{"compound": "Zr₃Cu₄Sn₄", "space_group": "Immm", "method": "r²SCAN", "calculated E_g^SOC [eV]": 0.00}
{"compound": "ZnFeSn2O6", "space_group": "P1", "method": "r2SCAN+U shifted to the HSE06 gap", "refractive index at 589 nm for light polarized nearly perpendicular to the ab plane": 2.05, "index of refraction at 589 nm along a principal axis tilted 11° from b": 2.10, "RI at 589 nm (vibration direction 20° from a)": 2.10}
{"compound": "Ba₂MnAlTe₅", "space_group": "Cmc2₁", "method": "r2SCAN+rVV10", "N(E_F) [per eV per atom]": 0.22}
{"compound": "Ca₂Sc₂Bi₂S", "space_group": "I4/mmm", "method": "r2SCAN+rVV10", "magnetization [T]": 0.067, "spin polarisation P(E_F) [%]": 36}
{"compound": "Y₂Ag₆Al", "space_group": "P3̄m1", "method": "r²SCAN", "imaginary part of the interband dielectric function at 0.5 eV": 123, "imaginary part of the interband dielectric function at 0.75 eV": 63, "imaginary part of the interband dielectric function at 1 eV": 55, "imaginary part of the interband dielectric function at 1.25 eV": 33, "imaginary part of the interband dielectric function at 1.5 eV": 24, "imaginary part of the interband dielectric function at 2 eV": 9.7}
{"compound": "Ti₃Nb₂", "space_group": "I4/mmm", "method": "r²SCAN", "K_0 [GPa]": 115, "measured": "Ti3Nb2 (alloy, Im-3m): bulk modulus 127 GPa (ultrasonic pulse-echo)"}
{"compound": "YbCu2", "space_group": "Imma", "method": "r²SCAN", "intensity reflection coefficient at 450 nm [%]": 58, "intensity reflection coefficient at 550 nm [%]": 63, "intensity reflection coefficient at 633 nm [%]": 63, "intensity reflection coefficient at 650 nm [%]": 64}
{"compound": "ScInGe", "space_group": "Cmcm", "method": "r²SCAN", "imaginary part of the interband dielectric function at 3 eV": 18, "imaginary part of the interband dielectric function at 5 eV": 8.8}